Simulation summary

Q: What does LDA give for Mn3TlTe3 (P63/m)?
A: The magnetic moment is 0.44 μ_B/atom.

Task: estimate the PBE result for orthorhombic FeCoNi2 (Pmma) (biaxial ε_∥ = -0.8%, (001) plane).
Answer: magnetic moment 1.35 μ_B/atom

Task: estimate the revTPSS result for tetragonal NbCrN2 (P4/mmm).
Answer: magnetic moment 0.57 μ_B/atom

Task: estimate the PBE result for Zr2FeSe2S2 (Cm) (+0.5% biaxial strain in the (001) plane).
Answer: magnetic moment 0.29 μ_B/atom

Task: estimate the r2SCAN result for CuFe (P-6m2) (-3% biaxial strain in the (10-10) plane).
Answer: magnetic moment 1.38 μ_B/atom
In the lab, unstrained CuFe (alloy, Fm-3m) shows a saturation moment per atom of 1.162 μB (0 K, saturation magnetization).

Task: estimate the LAK result for rhombohedral Cr3FeSi4 (R3) (remark: doubtful).
Answer: magnetic moment 0.74 μ_B/atom

Task: estimate the LAK result for Fe2Mn (I4/mmm) (-4.5% uniaxial strain along [110]).
Answer: magnetic moment 3.14 μ_B/atom

Q: What does LDA give for CrCuSeTe (P3m1) (-1.6% uniaxial strain along [0001])?
A: The magnetic moment is 0.76 μ_B/atom.